* La3Ni2N6 (space group I4/mmm, #139), on the lattice of La3Ni2O6: AM05 density of states within about 0.4 eV of the Fermi level 1.006 states/eV per atom
* wurtzite MgS (space group P63mc): GW (G0W0@r2SCAN) calculated band gap 5.49 eV
* Ni (space group Fm-3m): PBEsol volume 10.4 Å³ per atom [measured: volume 10.94 Å³/atom (diffraction)]
* K2Na2PoTe (space group P4/nmm, #129): LDA shear modulus (Hill average) 10.38 GPa, Young's modulus (Hill average) 26.67 GPa, elastic constant C11 37.47 GPa, elastic constant C12 9.60 GPa, elastic constant C13 14.96 GPa
* Sn4S3Te (space group Cmmm): PET-MAD-S 1.6 (machine-learned potential) (remark: without LO-TO splitting) top optical phonon 184 cm⁻¹
* GaSe (space group F-43m): HSE06 (remark: doubtful: it includes the strain energy of another functional's geometry) energy relative to the I4/mmm structure 236.7 meV/atom
* CHF3 (space group P63, #173), at 3 GPa: HSE06+D3 volume 10.0 Å³ per atom
* Hg3Sn2S2Te3 (space group R3m, #160): PET-OMat-S (machine-learned potential) volume 27.3 Å³ per atom
* LaPd2Al2 (space group P4/nmm, #129): HSE06 density of states within about 0.2 eV of the Fermi level 0.487 states/eV per atom
* Mg4Hg2STe5 (space group P3m1, #156), at 2 GPa: r2SCAN calculated band gap 0.00 eV
* TaMo3Se8 (space group P-6m2, #187), -0.8% biaxial strain in the (0001) plane: LDA density of states within about 0.4 eV of the Fermi level 0.208 states/eV per atom
* K2MnS2 (space group Ibam), -1.5% uniaxial strain along [100]: r2SCAN net moment 1.00 μB per atom
* CmSe2 (space group Fm-3m, #225): PBEsol volume 25.7 Å³ per atom
* Be4CdTe5 (space group P3m1): r2SCAN volume 25.0 Å³ per atom
* Mg2Mn2S3Se (space group Cm), +1% uniaxial strain along [001]: SevenNet-0+D3(BJ) (machine-learned potential) energy relative to the unstrained cell 0.408 meV/atom, uniaxial stress, positive in tension 0.581 GPa
* Pd3Co2 (space group Cmmm): AM05 net moment 0.95 μB per atom
* Cs2SnGeI6 (space group R3m, #160): PBEsol volume 42.9 Å³ per atom
* Cu2ZnCdGa2S6 (space group P1, #1): r2SCAN calculated band gap 0.81 eV
* MgLu2HfO6 (space group R3, #146): MS0 mean electron mass 0.47 electron masses
* Rh7Ag (space group Fm-3m, #225), +2.4% biaxial strain in the (001) plane: GFN1-xTB (tight binding) energy relative to the unstrained cell 11.88 meV/atom, mean in-plane stress, positive in tension 4.657 GPa
* PbTe (space group P63/mmc, #194): r2SCAN volume 35.4 Å³ per atom [measured: PbTe (Fm-3m): volume 33.73 Å³/atom (diffraction)]
* Ti5Co6Ni (space group Immm, #71), at 3 GPa: TPSS density of states within about 0.4 eV of the Fermi level 0.795 states/eV per atom
* Cu2SO3 (space group P21/c), -1.6% biaxial strain in the (010) plane: r2SCAN mean electron mass 1.88 electron masses
* La4IrRh3Au2 (space group Cm, #8), +2.25% uniaxial strain along [100], other dimensions held: vdW-DF-cx density of states within about 0.2 eV of the Fermi level 0.672 states/eV per atom